Calculated properties

orthorhombic Hf2LaKO6 in Amm2, orthorhombic
functional: GGA-PBEsol
energy of formation: -3.36 eV per atom

alumotantite (aluminum tantalate), (100) biaxial strain, ε = -2%
functional: GGA-PBE
calculated smallest direct gap: 3.551 eV

tetragonal SnTiPb2O6 in P4mm, tetragonal, (001) biaxial strain, ε = +2%
functional: GGA-PBEsol
volume: 13.2 Å³ per atom

Ge3Si3N8 in R-3m, +1.5% biaxial strain in the (0001) plane
functional: GGA-PBE
lattice constant a: 5.790 Å
lattice constant c: 13.91 Å
density: 5.111 g/cm³
mean distance to the nearest neighbour: 1.869 Å
shortest distance from N to its first shell of neighbours: 1.791 Å
longest distance from N to its first shell of neighbours: 2.016 Å

rhombohedral LaRbS2 in R-3m, rhombohedral, under uniaxial strain of -0.8% in the [0001] direction
functional: PBE+D3(BJ)
hole mass (harmonic mean over directions): 0.700 m_e
energy relative to the unstrained cell: 0.311 meV/atom
uniaxial stress, positive in tension: -0.413 GPa

tetragonal Sn2PbCaO6 in P4/mmm, tetragonal
functional: MACE-MPA-0 (machine-learned potential)
remark: without LO-TO splitting
top optical phonon: 752 cm⁻¹

tetragonal Sc2YN3 in I4/mmm, tetragonal, (001) biaxial strain, ε = +0.8%
functional: DFT-LDA
calculated band gap: 0.00 eV

orthorhombic Al2Ga2P3As in Amm2, orthorhombic, shear strain of +1.8% between the [001] and [010] directions
functional: SCAN
hole mass (harmonic mean over directions): 0.265 m_e
energy relative to the unstrained cell: 1.415 meV/atom
shear stress: 1.192 GPa

h-BN-type magnesium oxide
functional: SevenNet-0 (machine-learned potential)
volume: 11.4 Å³ per atom
expt.: MgO (Fm-3m): volume 9.34 Å³/atom (diffraction)

monoclinic NbLaBa2O6 in C2/m, monoclinic, +3% [001] uniaxial strain, lateral dimensions fixed
functional: GGA-PBE
mean distance to the nearest neighbour: 2.222 Å
shortest distance from Ba to its first shell of neighbours: 2.800 Å
longest distance from Ba to its first shell of neighbours: 2.923 Å

trigonal KCsBr2 in P-3m1, trigonal, (0001) biaxial strain, ε = -0.75%
functional: PET-OMat-S (machine-learned potential)
remark: without LO-TO splitting
top optical phonon: 117 cm⁻¹

orthorhombic ZnSr2S3 in Pnma, orthorhombic, (001) biaxial strain, ε = +2.4%
functional: GGA-PBE
mean electron mass: 0.37 electron masses

monoclinic SnNi2Pd2Si3 in Pm, monoclinic
functional: PET-OMat-S (machine-learned potential)
lowest optical phonon at the zone centre (negative if imaginary): 91.72 cm⁻¹

cubic perovskite SRO
functional: GGA-PBEsol
volume: 12.0 Å³ per atom
expt.: SrRuO3 (Pnma): volume 12.08 Å³/atom (diffraction)

trigonal HgMnSSe in P3m1, trigonal, at a pressure of 2 GPa
functional: GGA-PBEsol
net moment: 1.24 μB per atom

alpha-cristobalite SiO2 in P41212, -1% biaxial strain in the (100) plane
functional: GGA-PBEsol
lattice constant c: 6.967 Å
density: 2.273 g/cm³
mean distance to the nearest neighbour: 1.620 Å
shortest distance from O to its first shell of neighbours: 1.620 Å
longest distance from O to its first shell of neighbours: 1.621 Å
strain normal to the (100) plane: -0.043 %
expt.: unstrained SiO2 (cristobalite, P41212): density 2.26 g/cm³ (X-ray density, phase in fly ash sintered at 1200 C, X-ray diffraction); unstrained SiO2 (α-cristobalite, P41212): a = 4.97, c = 6.93 Å (298 K)